First-principles data

Calculations on BiSb3F20 in C2 with r2SCAN+rVV10 yield a computed band-gap energy of 3.06 eV. Calculations on YZnPO in R-3m with DD-RSH-CAM with spin-orbit coupling yield a computed band-gap energy of 2.26 eV. Calculations on BaGa12O19 in P63mc with HSE06 yield a computed band-gap energy of 4.09 eV. With HSE06, we obtain for Li2WO3(TeO3) in P21/c a computed band-gap energy of 4.87 eV. With r2SCAN, we obtain for PrLu8Y7O16(O2)8 in Cm (remark: 4f levels left out) a computed band-gap energy of 4.33 eV. With DD-r2SCANH with spin-orbit coupling, we obtain for ordered In0.75Al0.25P in P-43m a computed band-gap energy of 2.19 eV. Measurements on In0.75Al0.25P (alloy, P63mc) find a band gap of 2.05 eV (nanostructure, 300 K, cathodoluminescence). Calculations on Sc3Bi2Te in C2/m with HSE06 yield a computed band-gap energy of 0.00 eV. Calculations on ZrMoGe in Pnma with r2SCAN yield a computed band-gap energy of 0.00 eV. Calculations on MgGa2SnN4 in Pc with HSE06 yield a computed band-gap energy of 2.59 eV. With HSEsol, we obtain for CaAg8Mg15Ga8Te32 in I-4 a computed band-gap energy of 2.12 eV. Calculations on TlIn7Te4Se16 in I-4 with DD-r2SCANH with spin-orbit coupling yield a computed band-gap energy of 1.87 eV. Calculations on LaAlGe2O7 in P21/c with DD-r2SCANH with spin-orbit coupling yield a computed band-gap energy of 6.95 eV. Calculations on ScGaO3 in C2/m with DD-RSH-CAM with spin-orbit coupling yield a computed band-gap energy of 6.79 eV. Calculations on beta-B2O3 with HSE06 yield a computed band-gap energy of 10.64 eV. Experimentally, B2O3 (amorphous) has an optical gap of 7.2 eV (UV absorption edge). With r2SCAN, we obtain for LiNbO3-type LiTaO3 a computed band-gap energy of 4.36 eV. In the lab, LiTaO3 (R3c) shows a band gap of 4.7 eV. Calculations on Mg2Al2Se5 in P-3m1 with DD-RSH-CAM with spin-orbit coupling yield a computed band-gap energy of 2.57 eV. With HSE06, we obtain for ScTeSe in P-1 a computed band-gap energy of 0.53 eV. Calculations on Sr4BiV6WO22 in P1 with HSE06 yield a computed band-gap energy of 0.45 eV. Calculations on RbP3O8 in P-3 with HSE06 yield a computed band-gap energy of 7.24 eV. Calculations on hcp Hf in P63/mmc with r2SCAN+rVV10 yield a computed band-gap energy of 0.00 eV. When it is measured, the band gap is 0 eV (a metal, no gap). With HSEsol, we obtain for ordered MgSn0.9375Si0.0625AsP in C2 a computed band-gap energy of 1.79 eV. With HSE06, we obtain for Mg2MnWO6 in R3 a computed band-gap energy of 3.37 eV. With r2SCAN+rVV10, we obtain for Cd2AsCl2 in P21/c a computed band-gap energy of 1.43 eV. With HSE06, we obtain for WFeP in Pnma a computed band-gap energy of 0.00 eV.